Calculated properties

## LiAlTe₂ (lithium aluminum ditelluride) [No. 146]
G₀W₀@r2SCAN (with r2SCAN's spin-orbit coupling added) results
calculated G0W0+SOC direct band gap: 3.82 eV
calculated G₀W₀+SOC gap difference Eg(direct) − Eg(fundamental): 0.16 eV

## ScAg2In [Fm-3m], (211) surface
r2SCAN results
E_vac − EF: 3.93 eV

## Al₃MoHf₂ [No. 166]
r2SCAN results
electrical resistivity at 300 K: 35.3 μΩ-cm

## Ca4Bi9CdSbO30 [P3]
HSEsol results
calculated band gap in the presence of spin-orbit coupling: 2.72 eV
volumetric mass density: 7.24 g/cm3
decomposition energy (negative if stable): 48 meV/atom

## Co₂Mn(001) surface [No. 139]
r2SCAN results
surface formation energy: 2.30 J/m2

## Cr3O5 [Cmcm]
r2SCAN+rVV10 results
site magnetic moment (max.): 2.20 μ_B
magnetization: 1.10 T
modulus of the electron spin polarization P(EF): 100 %
lowest energy among non-FM spin configurations, referenced to FM: 12 meV per magnetic atom

## BaIrO₃ (barium iridium trioxide) [No. 15]
r2SCAN results
net magnetization: 0.20 Bohr magnetons per atom
experimental value: BaIrO3 (9-layer polytype, C2/m): saturation moment per atom 0.006 μB (5 K, magnetisation)

## VAc₃O₇ [No. 173]
r2SCAN results
rigidity modulus: 41 GPa
elastic modulus: 109 GPa

## NiMgGd₂O₆ [No. 14]
r2SCAN results
volumetric mass density: 7.53 g/cm3
decomposition energy (negative if stable): -21 meV/atom
E_coh per atom: 5.93 eV atom⁻¹

## β-molybdic anhydride(102) surface [No. 14]
r2SCAN results
surface formation energy: 0.29 J/m2

## ordered Cs₀.₅Na₀.₅CaReO₅ [No. 129]
r2SCAN results
bulk modulus B: 40 GPa

## Si₆P₂S₉ [No. 5]
HSE06 results
E_form: -0.55 eV atom⁻¹

## Sr6C32F7 [R3]
r2SCAN results
Wulff-shape surface energy Σγ_hkl A_hkl/ΣA_hkl: 0.50 J/m2
fractional area of the dominant set of symmetry-equivalent faces on the Wulff polyhedron: 57 %
flatness of the equilibrium crystal shape: 5.85
elongation of the crystal's equilibrium form: 1
energy of formation for a particle 5 nanometres in size: -0.867 eV atom⁻¹

## InBiF₈(001) surface [No. 15]
r2SCAN+rVV10 results
semilocal IP: 11.05 eV
electron affinity χ from a semilocal functional: 7.44 eV

## Al₄CuCo₃ [No. 229]
r2SCAN results
E_form: -0.45 eV atom⁻¹

## Au₂Cu₆Pd₄Y(110) surface [No. 71]
r2SCAN results
surface formation energy: 1.44 J/m2

## Zr3Os3SiP2 [P-62m]
PBEsol results
volumetric mass density: 11.30 g/cm3
density of states at the Fermi energy: 0.48 per eV per atom

## SnTi₁₆Sr₁₅O₄₈ [No. 8]
HSE06 results
net magnetization: 0.00 Bohr magnetons per atom

## PdMg₂O₄ [No. 91], Li incorporated on the Mg sublattice
r2SCAN+rVV10, against HSE06's band edges results
dopant acceptor ionization energy EA − EV: 0.71 eV
deepest defect level measured from the nearest band edge: 0.71 eV

## hexagonal gadolinium sesquioxide [No. 164]
r2SCAN+rVV10 results
net magnetization: 0.00 Bohr magnetons per atom

## AlZnRh₂ [No. 225]
r2SCAN results
bulk modulus B: 208 GPa

## Ca₂CdInOHS₄ [No. 164]
HSEsol results
E_form: -1.47 eV atom⁻¹

## SrLaTaO4F2 [P-1]
HSE06 results
calculated minimum direct energy gap: 6.07 eV

## Ti₄ScN₄ [No. 87]
r2SCAN results
volume per atom: 10.9 Å³ per atom

## AlNiO₂(101̄) surface [No. 12]
r2SCAN results
remark: on (10−1), O next to Al, H to Al and O
Ea(H₂O* dissociation, r2SCAN): 0.34 eV
ETS for H₂O dissociation in r2SCAN: -0.46 eV

## 1T-silicon ditelluride, scheme: MBD-FI, parts: layers
HSE06 without dispersion (on r2SCAN+rVV10's structures) results
exfoliation energy per unit area from dispersion-uncorrected HSE06: -0.1 meV Å⁻²

## CuSiO₃ (copper(II) metasilicate) [No. 10]
r2SCAN+U+rVV10 results
calculated minimum direct energy gap: 2.60 eV
experimental value: CuSiO3 (dehydrated dioptase, R-3): band gap 3.52 eV (powder, 300 K, UV-VIS reflectance)

## Ba2ThTiO6 [R-3]
r2SCAN results
volumetric mass density: 7.00 g/cm3
decomposition energy (negative if stable): 74 meV/atom
E_coh per atom: 6.66 eV atom⁻¹

## HgCrO₄ (mercury(II) chromate) [No. 31]
r2SCAN+U results
net magnetization: 0.00 Bohr magnetons per atom

## ZrMgLi₂O₄ [No. 119]
r2SCAN results
volumetric mass density: 4.06 g/cm3
decomposition energy (negative if stable): 16 meV/atom
E_coh per atom: 5.68 eV atom⁻¹

## Al₂C₃N₆ [No. 167]
a calculation of effective masses (r2SCAN on HSE06's structure, without spin-orbit coupling) results
conduction-band density of states effective mass: 0.99 mₑ
hole DOS mass: 5.75 mₑ
average effective mass of holes: 1.79 mₑ
minimum CB to CB+1 separation ΔE_min around the CBM: 1.17 eV
lightest principal electron mass: 0.67 mₑ
m*e along the heaviest axis: 1.26 mₑ

## C₁₁SF₂₄ [No. 1]
rev-vdW-DF2 results
volumetric mass density: 2.11 g/cm3
decomposition energy (negative if stable): 393 meV/atom